First-principles data

- PbO/InSe heterobilayer: r2SCAN+rVV10 binding energy 10.7 meV/Å², spacing 3.66 Å, interface dipole -0.201 eV
- film of Cr5B3(112) [I4/mcm] on Bi2O2S(110) [Pnnm]: r2SCAN+rVV10 shortest distance across 1.67 Å, interface dipole 0.729 eV
- InxGa1−xAs (x = 0.3125)/InxAl1−xAs (x = 0.5625) interface grown on In0.3125Ga0.6875As(001): HSE06 + SOC electron barrier from the first layer into the second 0.371 eV, hole barrier from the first layer into the second 0.164 eV, calculated first layer's gap 0.793 eV, calculated second layer's gap 1.33 eV
- Fm-3m Pd(111) on Pmc21 AlInN2(010) [wurtzite (10-10)], fit 2: r2SCAN+rVV10 with HSE06 band edges (remark: this method failed a lab check: a barrier's change between two metals on one substrate) electron barrier 1.16 eV, hole barrier 1.35 eV
- P6/mmm LaZn5(11-21) on P41212 Ti5Si4(101): r2SCAN+rVV10 work of separation 2.72 J/m², shortest distance across 2.33 Å, contact potential -0.984 eV
- HfTaC2 (R-3m, #166): DFT (r2SCAN) shear modulus 220 GPa, Young's modulus 528 GPa [measured: HfTaC2 (alloy, Fm-3m): Young's modulus = 549 GPa (95.7% dense)]
- film of Cs2PtC2(10-10) [P-3m1] on Cu2ZnSnS4(001) [I-4], coincidence cell 3: r2SCAN+rVV10 work of separation 0.818 J/m², shortest distance across 2.65 Å, interface dipole -2.49 eV
- film of V(110) [Im-3m] on Cs2GeF6(110) [Fm-3m], coincidence cell 3: r2SCAN+rVV10 (remark: this method failed a lab check: work of separation) work of separation 0.485 J/m²
- P63mc CdSe(11-20) on P3221 SiO2(10-11), fit 2: r2SCAN+rVV10 shortest distance across 1.88 Å
- film of Ta2Si(101) [I4/mcm] on MgB2(0001) [P6/mmm]: r2SCAN+rVV10 work of separation 4.68 J/m², shortest distance across 2.09 Å, contact potential -1.67 eV
- P212121 Ag2SiO3(001) on Ibam Ba2ZnAs2(010): r2SCAN+rVV10 work of separation 2.02 J/m², shortest distance across 2.44 Å, interface dipole 1.21 eV
- PbO on GaGeTe: r2SCAN+rVV10 with HSE06 band edges (remark: this method failed a lab check: barrier for holes) hole barrier from the lower sheet into the upper 0.0848 eV
- CoGaGe2 (Cmcm): DFT (r2SCAN) net magnetic moment 0.0 μB per atom
- Pnma Li3PO4(110) on P42/mnm SnO2(101): r2SCAN+rVV10 with HSE06 band edges valence offset (film less substrate) -0.0965 eV, conduction offset (film less substrate) 5.01 eV
- MAX-phase Nb2GaC: DFT (r2SCAN) energy given off on taking up solid Mg 0.01 eV per Mg atom, mass that the first step takes up as Mg 12.6 %
- film of NbN(100) [Fm-3m] on Si3N4(10-10) [P31c]: r2SCAN+rVV10 shortest distance across 1.71 Å, interface dipole -0.385 eV